DFT results

Calculations on MgInAlTe4 (space group I-4) (face: (1 1 2)) with r²SCAN+rVV10, with faces that a learned potential relaxed and DFT didn't yield an E$_{f}$ (5 nm NP, from slabs relaxed by MLIP, not DFT) of -0.495 eV/atom.
With HSE06+D3, we obtain for KDyTe2 (space group R-3m) (remark: 4f moments left out) a magnetic moment of 0.00 μB/atom.
Calculations on BaLaCuTe$_{3}$ (space group Cmcm) with r2SCAN yield a mass per unit volume of 5.90 g/cc, a signed distance to the hull of all other phases (positive above) of -16 meV/atom and an E$_{coh}$ of 4.31 eV/atom.
Calculations on hexagonal La$_{2}$O$_{3}$ (space group P$\bar{3}$m1) with r²SCAN+rVV10 yield a mass per unit volume of 6.66 g/cc, a signed distance to the hull of all other phases (positive above) of -453 meV/atom and an E$_{coh}$ of 7.14 eV/atom. Measurements on it find a density of 6.51 g/cm³ (hexagonal, X-ray) and a cohesive energy of 7.0141 eV per atom (0 K).
Calculations on ScTaGe(001) (space group I4/mmm) with r2SCAN yield a surface energy per unit area of 1.01 J/m^2.
With r2SCAN, we obtain for Ti$_{2}$ReZn (space group Fm$\bar{3}$m) an elastic shear modulus of 70 GPa and a Young's modulus of 187 GPa.
With r2SCAN, we obtain for Nb$_{3}$Ge (space group P4$_{2}$/n) a compression modulus of 185 GPa.
Calculations on the (201) surface of YIrSi (space group Pnma) with r2SCAN yield an electron work function of 3.57 eV.
Calculations on VCuAl2 (space group P4/mmm) with r²SCAN+rVV10 yield a mass per unit volume of 5.18 g/cc, a signed distance to the hull of all other phases (positive above) of -10 meV/atom, an E$_{coh}$ of 4.44 eV/atom and a total density of states (TDOS) at E$_{F}$ of 0.33 per eV per atom.
With r²SCAN+rVV10, we obtain for RuIn$_{32}$As$_{7}$P$_{24}$(101) (space group P1) a surface energy per unit area of 0.77 J/m^2.
Calculations on Ba6CeO8 (space group Fm-3m) with r²SCAN+rVV10 yield a mass per unit volume of 5.65 g/cc, a signed distance to the hull of all other phases (positive above) of 33 meV/atom and an E$_{coh}$ of 5.72 eV/atom.
Calculations on wurtzite GaP with HSE06 yield a volume per atom of 20.4 Å^3/atom. Experimentally, GaP (F-43m) has a volume of 20.24 Å³/atom (diffraction).
Calculations on Ga$_{2}$SiTe (space group I$\bar{4}$2d) (anion: Te) with r²SCAN+rVV10 yield a hydrolysis energy (forming H$_{2}$Te) of -0.35 eV per H₂O.
With r2SCAN, we obtain for TiTa$_{2}$C$_{2}$(11$\bar{1}$) (space group C2/c) an electron work function of 3.56 eV.
Calculations on ordered Sr$_{1.5}$Ca$_{0.5}$SiO$_{4}$ (space group C2/c) with r2SCAN yield a ΔH$_{f}$ of -3.29 eV/atom.
Calculations on ytterbium aluminium garnet (Yb$_{3}$Al$_{5}$O$_{12}$) with r2SCAN (remark: the magnetic order is undecided) yield a magnetic moment of 0.00 μB/atom.
With r2SCAN, we obtain for the (021) surface of YAlGeO5 (space group Pbam) a surface energy per unit area of 1.56 J/m^2.
Calculations on Ba$_{2}$NbN$_{3}$ (space group C2/c) with r2SCAN yield a magnetic moment of 0.00 μB/atom.
With DD-RSH-CAM with spin-orbit coupling, we obtain for CaGe4O9 (space group C2) a computed band gap of 7.14 eV.
Calculations on WNi$_{2}$(110) (space group Immm) (nonmagnetic calculation) with r2SCAN yield a surface energy per unit area of 2.63 J/m^2.
Calculations on V2MoRe (space group Fm-3m) with r2SCAN yield a mass per unit volume of 11.38 g/cc, a signed distance to the hull of all other phases (positive above) of -12 meV/atom, an E$_{coh}$ of 5.95 eV/atom and a total density of states (TDOS) at E$_{F}$ of 0.46 per eV per atom.
Calculations on ordered Hf$_{0.5}$Ti$_{0.5}$B$_{2}$ (space group P6/mmm) with RPA on RPBE's orbitals, for r²SCAN's lowest face yield an E$_{surf}$ (RPA) of 3.36 J/m^2.
With r2SCAN, we obtain for wolframite-type GaTaO$_{4}$ (space group P2/c) a mass per unit volume of 8.22 g/cc, a signed distance to the hull of all other phases (positive above) of -15 meV/atom and an E$_{coh}$ of 6.38 eV/atom.
Calculations on C on In's site in In8SbAs7 (space group F-43m) with a hydrogen-like model (on r²SCAN+rVV10's band mass) (remark: a hydrogen-like estimate) yield a donor ionisation energy E$_{C}$ − E$_{D}$ calculated with HSE06 of 0.00 eV and a HSE06 energy separation between the deepest defect level and the nearest band edge of 0.00 eV.
With r²SCAN+D4, we obtain for tetradymite Bi$_{2}$Te$_{2}$S(0001) a surface energy per unit area of 0.12 J/m^2.
Calculations on Ba$_{2}$NbO$_{4}$(001) (space group I4/mmm) with RPBE yield an energy of carbon adsorption with the revised Perdew–Burke–Ernzerhof (RPBE) functional of 4.61 eV.
Calculations on RhPt$_{2}$(015) (space group Immm) with r2SCAN yield an electron work function of 5.18 eV.
With RPBE, we obtain for the (010) surface of Hf3Co (space group Cmcm) an energy of hydrogen adsorption with the revised Perdew–Burke–Ernzerhof (RPBE) functional of -1.01 eV, an energy of sulfur adsorption with the revised Perdew–Burke–Ernzerhof (RPBE) functional of -3.35 eV and a hydrogen adsorption energy minus sulfur adsorption energy calculated with the RPBE functional of 2.34 eV.
With r²SCAN+U, we obtain for the (010) surface of Li4Ni3Fe3Sn2O16 (space group Cm) (remark: with the H2O split) an adsorption energy of H$_{2}$O at a cation site of -2.79 eV.
With r2SCAN, we obtain for Zr$_{6}$FeBi$_{2}$(10$\bar{1}$0) (space group P$\bar{6}$2m) an electron work function of 3.71 eV.
Calculations on ordered Zr$_{0.125}$Ti$_{0.875}$N (space group Fm$\bar{3}$m) with r2SCAN yield an elastic shear modulus of 190 GPa and a Young's modulus of 468 GPa.
Calculations on rock-salt TiN(100) with r²SCAN+rVV10 yield an electron work function of 2.82 eV. In experiments on TiN (Fm-3m), the work function is 3.75 eV.